Computed values

Q: What does PBE give for Br2 Se1 Si1 (C2/m, No. 12) (remark: doubtful: it includes the strain energy of another functional's geometry)?
A: The energy of formation is -0.13 eV per atom.

Task: estimate the PBE result for a sheet of HfSnS2Se2 (+3% uniaxial strain in its plane, at right angles to a shortest lattice vector, other dimensions held).
Answer: mean distance to the nearest neighbour 2.581 Å, height between the outermost atoms 3.093 Å and shortest distance from S to its first shell of neighbours 2.476 Å

Q: What does PBE give for ScN (P-6m2)?
A: The energy relative to the rocksalt structure is 515.1 meV/atom.

Q: What does PBEsol0 give for GeSi3 (P3m1) (-1% biaxial strain in the (10-10) plane)?
A: The calculated band gap is 1.51 eV.

Q: What does PBEsol give for Mg2 S1 Se1 (P$\bar{4}$m2, No. 115) (+1% axial strain in the [110] direction)?
A: The static permittivity is 7.0.

Task: estimate the HSE06@PBE result for F1 H7 Mg4 (Amm2, No. 38) (-1% axial strain in the [010] direction).
Answer: calculated band gap 5.07 eV

Q: What does r2SCAN give for epsilon-TiH2 (I4/mmm) (+0.8% biaxial strain in the (001) plane)?
A: The density of states within about 0.2 eV of the Fermi level is 0.290 states/eV per atom, the mean Fermi velocity is 3.091 10⁵ m/s, the energy relative to the unstrained cell is 0.422 meV/atom and the mean in-plane stress, positive in tension is 1.727 GPa.

Task: estimate the PBE result for Cd1 In2 Se2 Te2 (C2, No. 5).
Answer: energy of formation -0.48 eV per atom

Q: What does PET-OMat-S (machine-learned potential) give for MnCo2Ni (Pmm2) (remark: without LO-TO splitting)?
A: The top optical phonon is 265 cm⁻¹.

Task: estimate the HSE06@PBE result for a sheet of GaS (on the lattice of GaSe).
Answer: ionization potential 6.58 eV

Q: What does MACE-MPA-0 (machine-learned potential) give for Pb1 Si1 Sn2 (P2$_{1}$/m, No. 11)?
A: The energy of formation is 0.21 eV per atom.

Q: What does LDA give for Hf1 Nb1 O8 Sn2 (P$\bar{4}$m2, No. 115)?
A: The calculated band gap is 0.00 eV.

Task: estimate the PBEsol result for Fe1 Mn3 Ni4 (P4/mmm, No. 123) (+2% isotropic strain within the (001) plane).
Answer: density of states within about 0.2 eV of the Fermi level 0.820 states/eV per atom, spin polarisation near the Fermi level -60.28 %, largest spin moment on one atom 3.434 μB, energy relative to the unstrained cell 2.102 meV/atom and mean in-plane stress, positive in tension 1.159 GPa

Q: What does PBE give for La1 O6 Sb1 Sc2 (R32, No. 155)?
A: The mean electron mass is 0.46 electron masses.

Q: What does PBE give for Mo1 S8 Sn3 (R$\bar{3}$m, No. 166) (-1.2% isotropic strain within the (11$\bar{2}$0) plane)?
A: The net moment is 0.16 μB per atom.

Task: estimate the PBE result for Hf1 O6 Pb2 Zr1 (Pmm2, No. 25) (with the lattice vectors of Pb$_{2}$ZrTiO$_{6}$).
Answer: calculated smallest direct gap 2.650 eV

Task: estimate the PET-OMat-S (machine-learned potential) result for CaCu2P2 (I4/mmm) (on the lattice of CaPd2P2) (remark: without LO-TO splitting).
Answer: top optical phonon 337 cm⁻¹

Q: What does r2SCAN give for NbWTe4 (P-6m2)?
A: The density of states within about 0.2 eV of the Fermi level is 0.523 states/eV per atom.

Task: estimate the PBE result for Ta1 V2 W1 (Fm$\bar{3}$m, No. 225).
Answer: density of states within about 0.2 eV of the Fermi level 1.302 states/eV per atom, mean Fermi velocity 4.626 10⁵ m/s, shear modulus (Hill average) 56.47 GPa, Young's modulus (Hill average) 155.7 GPa, elastic constant C11 313.4 GPa and elastic constant C12 164.6 GPa

Q: What does PBE give for Ca3 Co2 Ge3 (Cmcm, No. 63)?
A: The largest spin moment on one atom is 0.000 μB.

Task: estimate the PET-OMAD-S (machine-learned potential) result for Ga2 In4 P1 Sb5 (P3m1, No. 156).
Answer: shear modulus (Hill average) 21.57 GPa, Young's modulus (Hill average) 55.85 GPa, elastic constant C11 73.16 GPa, elastic constant C12 32.80 GPa, elastic constant C13 25.27 GPa and elastic constant C33 95.68 GPa

Q: What does PBE give for As1 Ga1 In1 Sb1 (P3m1, No. 156) (-0.5% isotropic strain within the (0001) plane)?
A: The density of states within about 0.2 eV of the Fermi level is 0.121 states/eV per atom, the energy relative to the unstrained cell is 0.484 meV/atom and the mean in-plane stress, positive in tension is -0.467 GPa.

Task: estimate the PBE result for Mo1 N2 W1 (P3m1, No. 156) (-3% isotropic strain within the (0001) plane).
Answer: volume 9.8 Å³ per atom

Task: estimate the SevenNet-0 (machine-learned potential) result for Ge2 Hf1 O8 Zr1 (I$\bar{4}$, No. 82) (+1% isotropic strain within the (001) plane).
Answer: energy relative to the unstrained cell 2.604 meV/atom and mean in-plane stress, positive in tension 3.889 GPa

Task: estimate the MEAM (force field) result for C1 Si5 (I$\bar{4}$m2, No. 119).
Answer: volume 16.8 Å³ per atom

Task: estimate the r2SCAN result for CdZnSe2 (P3m1) (on the lattice of CdZnS2).
Answer: mean distance to the nearest neighbour 2.409 Å and mean distance from the Se site to its 4 nearest neighbours 2.445 Å

Task: estimate the PBE+U result for NaMn3Co4O12 (Im-3).
Answer: volume 9.7 Å³ per atom

Task: estimate the PBEsol result for C1 Pb1 Sn1 Ti1 (Pmm2, No. 25) (at p = 1 GPa).
Answer: density of states within about 0.2 eV of the Fermi level 0.584 states/eV per atom

Q: What does LDA+U give for Cu3GeO4 (Cm)?
A: The calculated band gap is 0.00 eV.

Task: estimate the PBE result for Au2 Ni1 Pt1 (P2/m, No. 10).
Answer: largest spin moment on one atom 0.520 μB

Task: estimate the Buckingham (force field) result for TiO$_{2}$ (titania) (Fd$\bar{3}$m, No. 227) (-2.4% axial strain in the [001] direction).
Answer: volume 25.4 Å³ per atom
In experiments on unstrained TiO2 (P42/mnm), the volume is 10.39 Å³/atom (diffraction).

Q: What does PBEsol give for Al1 As1 Ga2 P2 (P3m1, No. 156) (-2.4% isotropic strain within the (0001) plane)?
A: The hole mass (harmonic mean over directions) is 0.220 m_e.